{"compound": "Ga4InPAs4", "space_group": "R3m", "system": "at 2 GPa", "method": "HSE06 hybrid DFT", "computed band-gap energy [eV]": 1.1}
{"compound": "Ru3CN2", "space_group": "Amm2", "method": "rev-vdW-DF2", "computed band-gap energy [eV]": 0.0}
{"compound": "Zn2AgAu2Ca", "space_group": "P-3m1", "system": "(0001) in-plane biaxial strain of -3%", "method": "HSE06 hybrid DFT", "computed band-gap energy [eV]": 0.0}
{"compound": "SnAgSb", "space_group": "Ima2", "method": "DFT (PBEsol)", "computed band-gap energy [eV]": 0.0}
{"compound": "Au2RhHf", "space_group": "P4/mmm", "method": "HISS", "computed band-gap energy [eV]": 0.0}
{"compound": "CdBa2O3", "space_group": "Immm", "system": "same cell size and shape as Sr2CdO3", "method": "DFT-LDA", "computed band-gap energy [eV]": 2.0}
{"compound": "Cu2HgSnS4", "space_group": "I-42m", "method": "optB88-vdW", "computed band-gap energy [eV]": 0.0, "experiment": "band gap = 0.83 eV (powder, UV/Vis/NIR diffuse reflectance)"}
{"compound": "SiCO4", "space_group": "C222_1", "method": "DD-RSH-CAM", "computed band-gap energy [eV]": 11.3}
{"compound": "hexagonal Pd2Ge", "space_group": "P-62m", "system": "(0001) in-plane biaxial strain of -3%", "method": "HSE12s", "computed band-gap energy [eV]": 0.0}
{"compound": "Ag2KPTe4", "space_group": "I-42m", "method": "HSE06 hybrid DFT", "computed band-gap energy [eV]": 0.9}
{"compound": "In2SiSTe2", "space_group": "P3m1", "method": "SOGGA11", "remark": "doubtful: it relaxed to a cell whose proportions differ from the given one's by over 8%", "computed band-gap energy [eV]": 0.0}
{"compound": "HgSn2ZnS4", "space_group": "C2/m", "method": "HSE06 hybrid DFT", "computed band-gap energy [eV]": 1.1}
{"compound": "BeNaAgSiSe4", "space_group": "I-4", "system": "-2.4% uniaxial strain along [110], other dimensions held", "method": "RS-DDH", "computed band-gap energy [eV]": 2.9}
{"compound": "AlIn6As6Sb", "space_group": "R3m", "system": "at 1 GPa", "method": "DFT-LDA", "computed band-gap energy [eV]": 0.0}
{"compound": "Ag2Ga2SeSTe2", "space_group": "C2", "system": "+1% biaxial strain in the (001) plane, other dimensions held", "method": "DFT (PBEsol)", "computed band-gap energy [eV]": 0.4}
{"compound": "BiSn2SbS5", "space_group": "R3m", "method": "rVV10", "remark": "doubtful: so small a gap may close between the k-points", "computed band-gap energy [eV]": 0.0}
{"compound": "In2AlMgSr2", "space_group": "Cm", "system": "+2.25% strain along the [010] axis, no transverse cell relaxation", "method": "r²SCAN+D3(BJ)", "computed band-gap energy [eV]": 0.0}
{"compound": "TiZrSb", "space_group": "I4mm", "method": "DFT-LDA", "computed band-gap energy [eV]": 0.0}
{"compound": "Cs2NaAuO", "space_group": "P4/mmm", "method": "SCAN0", "computed band-gap energy [eV]": 2.6}
{"compound": "Hg4LaCd", "space_group": "P4/mmm", "method": "OFR2", "computed band-gap energy [eV]": 0.0}
{"compound": "BiLiRb2", "space_group": "Cmcm", "system": "(001) in-plane biaxial strain of -2%", "method": "HSE06 hybrid DFT", "computed band-gap energy [eV]": 0.9}
{"compound": "RbCuO", "space_group": "Cmcm", "method": "HSE12s", "computed band-gap energy [eV]": 2.6}
{"compound": "Ga2IrRu", "space_group": "Fm-3m", "method": "HSE06 hybrid DFT", "computed band-gap energy [eV]": 0.0}
{"compound": "Al2CuCo", "space_group": "Cmme", "system": "same cell size and shape as IrCuAl2", "method": "HSE06 hybrid DFT", "computed band-gap energy [eV]": 0.0}
{"compound": "chalcopyrite copper gallium ditelluride", "method": "DFT (PBEsol)", "computed band-gap energy [eV]": 0.4, "experiment": "band gap = 1.2 eV (chalcopyrite, 300 K)"}
{"compound": "CdSe", "space_group": "Cmc21", "method": "HSE06 hybrid DFT", "computed band-gap energy [eV]": 1.6, "experiment": "CdSe (P63mc): band gap = 1.7 eV (300 K)"}
{"compound": "CrC (chromium monocarbide)", "space_group": "Fm-3m", "system": "(110) in-plane biaxial strain of +0.8%", "method": "HSE06 hybrid DFT", "computed band-gap energy [eV]": 0.0}
{"compound": "PdLiP", "space_group": "F-43m", "method": "SCAN", "computed band-gap energy [eV]": 0.0}
{"compound": "Al3GaHf2", "space_group": "R-3m", "method": "TM", "computed band-gap energy [eV]": 0.0}
{"compound": "HgCdS2", "space_group": "I-42d", "method": "HSEsol", "computed band-gap energy [eV]": 1.1}
{"compound": "PtCoW", "space_group": "Imm2", "method": "HISS", "computed band-gap energy [eV]": 0.0}
{"compound": "PbTe (lead monotelluride)", "space_group": "P6_3/mmc", "system": "(11-20) in-plane biaxial strain of -2.4%", "method": "rev-vdW-DF2", "computed band-gap energy [eV]": 0.0, "experiment": "unstrained PbTe (NaCl type, Fm-3m): band gap = 0.29 eV (at L)"}